RbCsI₂ (112̄0) surface in #166, 5.4 Å thick film by HSE06@PBE → calculated smallest direct gap 4.599 eV
ZrSiC₂ in #186 by PBEsol → length of lattice vector a 3.283 Å, cell length c 11.22 Å, mass density 4.542 g/cm³, nearest-neighbor distance averaged over all atoms 1.970 Å, separation of the closest pair of atoms 1.897 Å
M-yttrium tantalate by PBEsol → volume per atom 12 Å³ per atom; vs experiment: YTaO4 (P2/c): volume 12.21 Å³/atom (diffraction)
Pd₇Se₂ in #14 by r²SCAN → DOS near E_F (about ±0.4 eV) 0.520 states/eV per atom